DFT results

LiPdAlF6 [P-31c] by DFT-r2SCAN => formation energy -2.90 eV per atom
LuCu6O8 [Fm-3m] by DFT-r2SCAN => formation energy -1.25 eV per atom
Zn2VO3(PO4) [Cm] by DFT-r2SCAN => formation energy -2.21 eV per atom
KLi2BO3 [Pnma] by DFT-r2SCAN => formation energy -2.33 eV per atom
SrO2 [P42/mnm] by DFT-r2SCAN => formation energy -2.01 eV per atom [expt.: SrO2 (I4/mmm): formation enthalpy = -633.6 kJ/mol (298 K, Kubaschewski thermochemical tables)]
BaZrF6 [P21/c] by DFT-r2SCAN => formation energy -4.17 eV per atom
AuIrF6 [P-1] by DFT-r2SCAN => formation energy -1.40 eV per atom
Sr3Sc4O9 [R3] by DFT-r2SCAN => formation energy -3.52 eV per atom